Simulation summary

Q: What does DFT-PBEsol give for hexagonal AlNbTiN (space group P-6m2) (remark: without LO-TO splitting)?
A: The top zone-centre optical mode is 590 1/cm.

Task: estimate the PET-OMat-S (machine-learned potential) result for AgInSe2 (space group P3m1) (remark: without LO-TO splitting).
Answer: top zone-centre optical mode 203 1/cm
Experimentally, AgInSe2 (I-42d) has a highest zone-centre phonon of 219 cm⁻¹ (single crystal, polarised far-infrared reflectivity at room temperature).

Task: estimate the PET-OMat-S+D3(BJ) (machine-learned potential) result for orthorhombic SnZrS2Se2 (space group Pmn2_1) (remark: without LO-TO splitting).
Answer: top zone-centre optical mode 315 1/cm

Q: What does DFT-r2SCAN give for trigonal Ni3Co4Ir (space group P3m1) (remark: without LO-TO splitting)?
A: The top zone-centre optical mode is 293 1/cm.

Task: estimate the PET-OMAD-S+D3(BJ) (machine-learned potential) result for rhombohedral W2Ta2O11 (space group R-3m) (remark: without LO-TO splitting).
Answer: top zone-centre optical mode 1055 1/cm

Q: What does DFT-PBEsol give for hexagonal Mo3TaC2N2 (space group P-6m2) (remark: without LO-TO splitting)?
A: The top zone-centre optical mode is 708 1/cm.

Q: What does DFT-PBEsol give for Au5In2Sb2 (space group P-3m1) (remark: without LO-TO splitting)?
A: The top zone-centre optical mode is 137 1/cm.

Task: estimate the PET-OMat-S (machine-learned potential) result for tetragonal Zr8Si (space group I4/mmm) (remark: without LO-TO splitting).
Answer: top zone-centre optical mode 238 1/cm

Task: estimate the EAM (force field) result for tetragonal NiPd2Co2 (space group I4mm) (remark: without LO-TO splitting).
Answer: top zone-centre optical mode 281 1/cm

Q: What does DFT-PBEsol give for hexagonal ZrHfN2 (space group P6_3/mmc) (remark: without LO-TO splitting)?
A: The top zone-centre optical mode is 586 1/cm.

Q: What does DFT-PBEsol give for RbNa2SbO4 (space group I-42m) (remark: without LO-TO splitting)?
A: The top zone-centre optical mode is 695 1/cm.

Q: What does PET-MAD-S 1.6+D3(BJ) (machine-learned potential) give for Zr2TiS6 (space group C2/m) (remark: without LO-TO splitting)?
A: The top zone-centre optical mode is 354 1/cm.

Q: What does DFT-PBEsol give for orthorhombic Al5P2Sb3 (space group Imm2) (remark: without LO-TO splitting)?
A: The top zone-centre optical mode is 410 1/cm.

Q: What does PET-OMAD-S (machine-learned potential) give for tetragonal MoTa4 (space group I4/m) (remark: without LO-TO splitting)?
A: The top zone-centre optical mode is 212 1/cm.

Task: estimate the PET-OMAD-S (machine-learned potential) result for orthorhombic Ga4ZrSc (space group Imm2) (remark: without LO-TO splitting).
Answer: top zone-centre optical mode 238 1/cm

Q: What does EAM (force field) give for FePd6Au5 (space group Cmmm) (remark: without LO-TO splitting)?
A: The top zone-centre optical mode is 190 1/cm.